[DFT (r2SCAN)] VFeCoRu (Pmmm, #47): V 3d projected DOS at the Fermi level (states/eV per V atom) = 1.08, Fe 3d projected DOS at the Fermi level (states/eV per Fe atom) = 0.47, Co 3d projected DOS at the Fermi level (states/eV per Co atom) = 0.23, Ru 4d projected DOS at the Fermi level (states/eV per Ru atom) = 0.43
[r²SCAN+U] Mn3SnO6 (Pc): elastic tensor component C46 = -2.7 GPa
[DFT (r2SCAN)] Cu2GaAsSe4 (I-42m, #121): ab-plane effective electron mass = 0.37 m_e, c-axis electron effective mass = 3.5 m_e
[DFT (r2SCAN)] NaTlN (C2/m): avg. Bader charge (Na) = 0.81 e, avg. Bader charge (Tl) = -0.37 e, avg. Bader charge (N) = -0.45 e
[r²SCAN+rVV10] KBiSn2Br8 (P2/m, #10): nearest-neighbour Bi–Br distance = 2.87 angstrom, nearest-neighbour Sn–Br distance = 2.87 angstrom, nearest-neighbour K–Br distance = 3.15 angstrom
[r²SCAN+rVV10] K2UNpS4 (P2/m): ΔHf = -1.9 eV/atom
[DFT (r2SCAN)] RaPb3O4 (P-62c): avg. Bader charge (Ra) = 1.62 e, avg. Bader charge (Pb) = 1.15 e, avg. Bader charge (O) = -1.27 e
[hybrid DFT (HSE06)] HgHI (C2, #5): theoretical Eg^dir = 2.78 eV, theoretical band gap including spin-orbit coupling = 2.52 eV, theoretical Eg^dir (with SOC) = 2.52 eV
[r²SCAN+rVV10] NaTlRuBr6 (C2, #5): ΔHf = -0.8 eV/atom
[r²SCAN+rVV10] CaSnSb2 (I4/mcm, #140), 121Sb nuclear gamma resonance (NGR) spectrum: Sb isomer shift relative to InSb = -0.82 mm/s, Sb quadrupole interaction eQV_zz = 14.49 mm/s, electric field gradient Vzz at Sb = -33.0 ×10²¹ V/m², EFG asymmetry (Sb) = 0.20
[hybrid DFT (HSE06)] AgCrP2Se6 (C2, #5): theoretical energy band gap = 1.4 eV
[r²SCAN+rVV10] C5H7N3 (P212121, #19): volume per atom = 8 Å³ per atom; vs measured: volume 8.60 Å³/atom (120 K, diffraction)
[r²SCAN shifted to the HSE06 gap] La17Al4Si9N33 (F-43m, #216): static refractive index n(0) = 2.44, optical permittivity ε_opt = 5.98, index of refraction n for 589 nm light = 2.58, threshold energy for direct absorption of 1 per micrometer = 2.91 eV, theoretical absorption edge offset above Eg = 0.23 eV, threshold energy for direct absorption of 10 per micrometer = 3.55 eV
[r²SCAN+rVV10] NaTl3In2Cl6 (C2/m, #12): In NQCC (absolute value) = 50.9 MHz, maximum indium nuclear quadrupole resonance (NQR) frequency = 8.35 MHz
[DFT (r2SCAN)] Ti2GaAl6 (C2/m, #12): number of electrons in occupied 3p states per Al atom = 2.2, EF-referenced center of mass of the occupied Al 3p partial DOS = -3.93 eV
[r²SCAN shifted to the HSE06 gap] YWN3 (Pmc21, #26): index of refraction for a-polarized light (589 nm) = 3.01, refractive index for 589 nm light polarised parallel to the b-axis = 3.11, index of refraction along c at a wavelength of 589 nm = 2.83
[DFT (r2SCAN)] La2AlGe3 (Pmm2, #25): La 5d projected DOS at the Fermi level (states/eV per La atom) = 0.57, La 4f projected DOS at the Fermi level (states/eV per La atom) = 0.17, Al 3p projected DOS at the Fermi level (states/eV per Al atom) = 0.23, Ge 4s projected DOS at the Fermi level (states/eV per Ge atom) = 0.12, Ge 4p projected DOS at the Fermi level (states/eV per Ge atom) = 0.33
[DFT (r2SCAN)] Zr3CuO (Cmcm, #63): elastic tensor component C44 = 54.9 GPa, elastic tensor component C55 = 74.5 GPa, elastic tensor component C66 = 75.1 GPa
[DFT (r2SCAN)] NaHoS2 (R-3m): DOS effective mass md* of the conduction band = 1.4 m_e, effective density of states at the conduction band edge at 300 K = 4.1e+19 cm⁻³, E_CB2 − E_CB1 = 2.78 eV, valence-band hole effective mass = 0.98 m_e, hole DOS effective mass = 1.9 m_e, effective density of states for holes at T = 300 K = 6.8e+19 cm⁻³
[DFT (r2SCAN)] LaZr (Pbcm, #57): hyperbolic bandwidth = 0.00 eV, average imaginary part of the interband relative permittivity (800–2500 nm) = 57
[DFT (r2SCAN)] InAl2CrSe6 (C2/c, #15): mh at 5° to [100] = 0.81 m_e, hole effective mass along the b axis = 3.4 m_e, hole effective mass at 5 degrees from the direction perpendicular to the ab plane = 4.7 m_e
[DFT (r2SCAN)] Pt6AgSn (P4/mmm, #123), 119Sn nuclear gamma resonance (NGR) spectrum: isomer shift at Sn nuclei (CaSnO3 or SnO2 standard) = 1.24 mm/s, quadrupole splitting ΔEQ of Sn = 0.17 mm/s, electric field gradient Vzz at Sn = -2.02 ×10²¹ V/m², EFG asymmetry (Sn) = 0.00
[r²SCAN+U] NaCuScCl6 (C2): average Bader volume of Na = 9.9 Å^3, average Bader volume of Cu = 10.7 Å^3, average Bader volume of Sc = 9.7 Å^3, average Bader volume of Cl = 30.8 Å^3
[DFT (r2SCAN)] SrCa2Ag9 (R-3m): hyperbolic bandwidth = 0.00 eV, average imaginary part of the interband relative permittivity (800–2500 nm) = 42